DFT results

Task: estimate the HSE06 ΔSCF on r2SCAN geometries result for amorphous Ga-Zn mixed oxide with a molar Ga-to-Zn ratio of 2:1 (undefected host, quenched structure no. 1) (remark: such values missed their lab check; a learned potential made the glass).
Answer: change in the average O 1s − Ga 2p binding energy difference relative to crystalline β-Ga₂O₃ -0.12 eV and change in the average core-level separation Eb(O 1s) − Eb(Zn 2p) compared with the ZnO crystal -0.06 eV

Task: estimate the ωB97M-V/SMD//B3LYP-D4 with 12 explicit outer waters and a learned potential's vibrations result for the aqueous conversion of [Pb(HO2)(H2O)5]⁺ (pentagonal pyramidal, singlet, ligand bound by 1 O, protonated at O) to [Pb(HO2)(H2O)4]⁺ (square pyramidal, singlet, ligand bound by 1 O, protonated at O) (balanced by liquid water; ligand, in any protonation state: peroxide) (remark: not checked against measurements; unsure by about 10 kJ/mol).
Answer: change in standard Gibbs free energy at 25 °C 1.0 kJ/mol

Q: What does r2SCAN-D4/SMD//B3LYP-D4 give for the aqueous cleavage of the Ga-N bond of [Ga(OH)3-NH2]⁻ (a cluster model of GaN in an alkali) by HCl (3 further explicit waters, etchant at 1 mol/L, its parts already together, a path on which the metal first binds the new group) (remark: this method missed its lab check; the metal has fewer neighbors than in many solids, so may react far more easily than its film; the metal may hold too few waters; ωB97M-V's barriers on metals are below measured ones)?
A: The free energy of activation ΔG_act (25 °C, max. rise from reactants or any prior minimum) is 31.2 kJ/mol and the lg(k/s⁻¹) per bond from Eyring theory at 25 °C and c(preassociated etchant) = 1 mol/L is 7.3.

Task: estimate the harmonic transition-state theory on r2SCAN+rVV10//rev-vdW-DF2 result for the reaction Ir(CF3C(O)CC(CF3)O)(CO)2* → Ir(CO)2* + CF3C(O)CC(CF3)O* on Ir(211) (remark: the same calculation in rev-vdW-DF2 missed its lab check on barriers).
Answer: lg(k_fwd/s⁻¹) at 200 °C 10.4, lg(k_fwd/s⁻¹) at 300 °C 10.8, lg(k_fwd/s⁻¹) at 400 °C 11.1 and log10 of the reverse reaction rate per site in s⁻¹ at unit coverages and 300 °C 2.8

Q: What does optB88-vdW//rev-vdW-DF2 give for the reaction Rh(hfac)(CO)2* → Rh(CF3C(O)CC(CF3)O)(CO)2* + H* on Rh(211) (hfac: hexafluoroacetylacetonate) (remark: the same calculation in rev-vdW-DF2 missed its lab check)?
A: The reaction barrier measured from the adsorbed reactant is 1.36 eV and the energy of the activated complex relative to the reactant in the gas phase is -2.56 eV.

Q: What does DFT (LDA) give for polar orthorhombic (Pca21) ZrO₂ with Sr on 3.12% of the cation sites and Mo on 3.12% of the cation sites (relaxed lattice parameters and positions (zero stress), one Zr₃₀SrMoO₆₄ SQS, no configurational averaging) (remark: not checked against measurements)?
A: The unit-cell dimension a is 5.222 angstrom, the b-axis lattice parameter is 5.028 angstrom and the cell parameter c is 5.046 angstrom.

Task: estimate the detailed balance with unit sticking on rev-vdW-DF2 result for NH₃(ads) on CoAl(110) with Al/Co termination (remark: this method missed its lab check on binding energies).
Answer: log10(k_des/s⁻¹) at 200 °C 6.5, log10(k_des/s⁻¹) at 300 °C 8.0 and log10(k_des/s⁻¹) at 400 °C 9.1

Task: estimate the r2SCAN+rVV10 result for CO2 adsorbed on fluorinated monoclinic HfO2(001), with 7.6 bridging F per nm² (coverage 0.95 per nm², intact) (remark: not checked against measurements; one of several forms of this termination; the surface is metastable, as it has a lower form).
Answer: adsorption energy (negative if bound) -0.61 eV

Q: What does DFT (r2SCAN) give for V_O plus 2 N replacing 2 neighboring O, near the a-HfO₂/a-InGa₃Zn₂O₈ heterointerface (0.2 Å deep in a-HfO₂, measured from interface 1) (remark: one site in one model; shallow levels aren't counted; includes a wider rearrangement of the stack; the defect moves or rebonds away from this site; a nearby site is lower; a lower state of another sort isn't counted)?
A: The stable charge state at the VBM of amorphous InGa₃Zn₂O₈ is 4 e and the stable charge state at the CBM of amorphous InGa₃Zn₂O₈ is 3 e.

Q: What does DFT (r2SCAN) give for a Ga atom (bonded to 4 O at 1.81 to 1.90 Å) (the lower in coupling of 2 such) in InGaZnO₄ in a low-density amorphous state at 4.75 g/cm³ (undefected host, quenched structure no. 8) (remark: such values missed their lab check; a learned potential made the glass)?
A: The ⁷¹Ga C_Q is 12.9 MHz and the EFG tensor asymmetry is 0.74.

Q: What does DD-PBE0 on HSE06 geometries give for Cd(Si) in diamond cubic Si (charge -1, spin 1/2, about Cs symmetry, nucleus: Si with 4 Si at 2.35 to 2.36 Å, 6.07 Å from the atom with the most spin, mean of 2 alike) (remark: sensitive to the k-mesh; the isotropic part lacks core polarization)?
A: The isotropic hyperfine interaction with the ²⁹Si nucleus is -9.14 MHz and the ²⁹Si dipolar hyperfine coupling T (A∥ = a_iso + 2T) is -3.50 MHz.

Task: estimate the B3LYP-D4/C-PCM result for the third transition state in the aqueous cleavage of the Si-O bond of SiH(OSiH3)2-OSiH3 (a cluster model of hydrogen silsesquioxane) by HF (3 further explicit waters, etchant at 1 mol/L, associative path; at this point: Si-O breaks).
Answer: distance between the central Si and the leaving O 2.223 angstrom and magnitude of the imaginary vibrational frequency 72 cm-1

Task: estimate the HSE06 on r2SCAN+rVV10 geometries result for polar orthorhombic (Pca21) ZrO₂ with In on 6.25% of the cation sites and Ta on 6.25% of the cation sites (σ = 0, Zr₂₈In₂Ta₂O₆₄ SQS (one configuration), lowest path found for P reversal of 32 f.u., no constraint on the path) (remark: not checked against measurements).
Answer: barrier height for polarization switching 37.1 meV per formula unit

Task: estimate the transition-state theory on r2SCAN+rVV10 with PBEsol's prefactor result for an isolated W adatom on Mo(100) (remark: this method missed its lab check on barriers; the slab's magnetism may be an artefact; the prefactor is assumed, and may be tenfold off).
Answer: per-path rate constant for adatom exchange with a surface atom at 25 °C 3.1e-14 s⁻¹, per-path rate constant for adatom exchange with a surface atom at 100 °C 5.1e-09 s⁻¹, per-path rate constant for adatom exchange with a surface atom at 250 °C 0.0045 s⁻¹ and per-path rate constant for adatom exchange with a surface atom at 400 °C 8.9 s⁻¹

Task: estimate the B2GP-PLYP-D3(BJ)//ωB97X-D3(BJ) result for the gas-phase dissociative ionization e⁻ + LuH → Lu⁺ + H + 2 e⁻ (remark: not checked against measurements).
Answer: Eth (thermochemical, 0 K) 8.22 eV

Task: estimate the DFT (r2SCAN) result for an In atom (bonded to 5 O; to 6 O without the defect; 2.35 Å from the defect) at an O vacancy holding one H (charge +1; as H on metal; the missing O was bonded to 3 In and 1 Zn; nearest metals Zn at 1.9 Å, In at 2.1 Å, In at 2.2 Å, In at 2.4 Å and In at 3.6 Å) in amorphous InGaZnO_x (In/Ga/Zn molar ratio 4/1/1) (remark: such values missed their lab check, which had only other elements; a learned potential made the glass; the sign means little, as η is near 1).
Answer: ¹¹⁵In nuclear quadrupole coupling constant (C_Q) -187 MHz and EFG tensor asymmetry 0.93

Task: estimate the HSE06 on r2SCAN+rVV10 geometries result for wurtzite AlN with 16.7% Y on the cation sublattice ((0001) film, +2% biaxial strain, one Al₄₀Y₈N₄₈ SQS) (remark: this method missed its lab check).
Answer: calculated Eg (counting any defect levels) 4.46 eV

Task: estimate the a collision-limit estimate on r2SCAN-D4//PBE0-D3(BJ) with Lindemann falloff result for the gas-phase reaction SiCl3OC(CH3)(CHC(CH3)(O)) → SiCl3OC(CH3)(CHC(CH2)(O)) + H (remark: not checked against measurements).
Answer: log k upper limit (base 10, k in s⁻¹) at 300 °C and 100 Pa N₂ -16.6

Q: What does r2SCAN+rVV10 give for polar orthorhombic (Pca21) ZrO2 with Al on 3.12% of the cation sites, Y on 3.12% of the cation sites and compensating vacancies on 1.56% of the O sites (stress-free, one quasi-random Zr30AlYO63 cell, uniform polarization reversal with the polar and spacer layers swapping roles) (remark: not checked against measurements)?
A: The barrier height for polarization switching is 26.5 meV per formula unit, the energy of the polarization-reversed state with respect to the starting state, for a fixed dopant arrangement is 21.6 meV per formula unit and the Ps = ΔP/2 along the c axis is 44.3 μC cm⁻².

Task: estimate the detailed balance with unit sticking on RPBE//rev-vdW-DF2 result for IrCl(CO)₃(ads) on IrAl(110) with Al/Ir termination (remark: the same calculation in rev-vdW-DF2 missed its lab check on binding energies; some starts fell apart, so it may be short-lived).
Answer: log10(k_des/s⁻¹) at 200 °C 4.9, log10(k_des/s⁻¹) at 300 °C 7.4 and log10(k_des/s⁻¹) at 400 °C 9.0

Q: What does scalar-relativistic r2SCAN give for the isolated neutral Ti–Ir diatomic system (spin-polarized (unrestricted), lowest state found)?
A: The ⟨S²⟩ at 1.3 Å is 0.75, the ⟨S²⟩ at 1.4 Å is 0.75, the ⟨S²⟩ at 1.5 Å is 0.75, the ⟨S²⟩ at 1.6 Å is 0.76 and the ⟨S²⟩ at 1.8 Å is 0.77.

Task: estimate the B2GP-PLYP-D3(BJ)//ωB97X-D3(BJ) result for the gas-phase ion-pair formation e⁻ + CoCl2(tmeda) → CoCl2⁻ + tmeda⁺ + e⁻ (tmeda: tetramethylethylenediamine) (remark: not checked against measurements; spin-contaminated).
Answer: Eth (thermochemical, 0 K) 6.67 eV

Experimentally, LaNi2Si2 (I4/mmm) has a = 4.112, c = 9.712 Å (polycrystal, Guinier powder X-ray diffraction).
Q: What does DFT (r2SCAN) give for LaNi₂Si₂ in I4/mmm, no. 139?
A: The length of lattice vector a is 4.097 angstrom and the cell parameter along the c axis is 9.702 angstrom.

Q: What does r2SCAN with semicore states give for a Ga atom (bonded to 4 O at 1.82 to 1.90 Å) (the 2nd highest in coupling of 3 such) in amorphous InGaZnO_x (In/Ga/Zn molar ratio 1/4/1) (undefected host, quenched structure no. 1) (remark: such values missed their lab check; a learned potential made the glass)?
A: The ⁷¹Ga C_Q is -13.4 MHz.

Task: estimate the HSE06 on r2SCAN geometries result for a Ga atom (neighbours O at 1.80, 1.85 and 1.88 Å; nearest metal Ga at 2.73 Å; 1.9 Å from the defect) at an O vacancy (charge +1; the missing O was bonded to 2 In and 2 Ga; nearest metals Ga at 1.8 Å, Ga at 1.9 Å, In at 2.2 Å, In at 2.4 Å and Ga at 3.5 Å) in amorphous InGaZnO_x (In/Ga/Zn molar ratio 3/2/1) (remark: a learned potential made the glass; this form is never the stable one in HSE06).
Answer: s-orbital spin population in the atom's PAW sphere 0.027 electrons, on-site p spin magnetisation within the PAW radius 0.064 electrons and local d spin magnetization in the PAW sphere 0.024 electrons

Task: estimate the r2SCAN-D4//ωB97X-D3(BJ) result for SnF(OH)⁺ formation from gas-phase SnF₂(OH) (e⁻ + SnF₂(OH) → SnF(OH)⁺ + F + 2e⁻) (remark: not checked against measurements).
Answer: Eth (thermochemical, 0 K) 12.93 eV

Task: estimate the scalar-relativistic r2SCAN result for an isolated pair of neutral Fe and Kr atoms (lowest electronic state found, spin-unrestricted).
Answer: ⟨S²⟩ at 0.25 Å 0.00, ⟨S²⟩ at 0.3 Å 0.00, ⟨S²⟩ at 0.35 Å 2.01, ⟨S²⟩ at 0.4 Å 6.00, ⟨S²⟩ at 0.45 Å 6.00 and ⟨S²⟩ at 0.5 Å 0.00

Task: estimate the optB88-vdW//rev-vdW-DF2 result for the elementary step CCCHO* + O* → CCCO* + OH* on Cu(111) (remark: the same calculation in rev-vdW-DF2 missed its lab check).
Answer: E_act vs. separately adsorbed reactants 0.85 eV

Task: estimate the LAK + Boltzmann transport with a constant mean free path result for Rh3Se8 in R-3 (r2SCAN structure) (remark: the same calculation in r2SCAN missed its lab check; so anisotropic that a polycrystal's value can lie far from the mean).
Answer: ordinary Hall coefficient for B ∥ a and ωcτ ≪ 1 at 295 K (RH < 0 for electrons) -17.0 ×10⁻¹⁰ m³/C, ordinary Hall coefficient R0 in the low-field limit (T = 295 K, H ∥ c, negative for electrons) -12.6 ×10⁻¹⁰ m³/C and low-field ordinary Hall constant at 295 K, averaged over field directions (positive if hole-like) -15.5 ×10⁻¹⁰ m³/C

Task: estimate the rev-vdW-DF2 result for the sublimation Y2(C4H14NSi2)6(s) → Y2(C4H14NSi2)6(g) (C4H14NSi2 has SMILES C[SiH](C)[N-][SiH](C)C) (molecular crystal, space group P-1, 2 formula units per primitive cell) (remark: this method missed its lab check on differences between like compounds; probably too high, as the crystal has no thermal expansion or disorder).
Answer: Δ_subS at 298 K and 1 bar 289 J/(mol K)

Task: estimate the DFT (r2SCAN) result for Gd on Ga's site in zinc-blende GaAs in F-43m (neutral).
Answer: on-site IFC of Gd (isotropic) 10.6 eV/Å²

Q: What does r2SCAN-D4//ωB97X-D3(BJ) give for the gas-phase dissociative ionization e⁻ + ScH(NHMe)2 → ScH(NHMe) + NHMe⁺ (rearranged) + 2 e⁻ (remark: not checked against measurements)?
A: The Eth (thermochemical, 0 K) is 10.12 eV.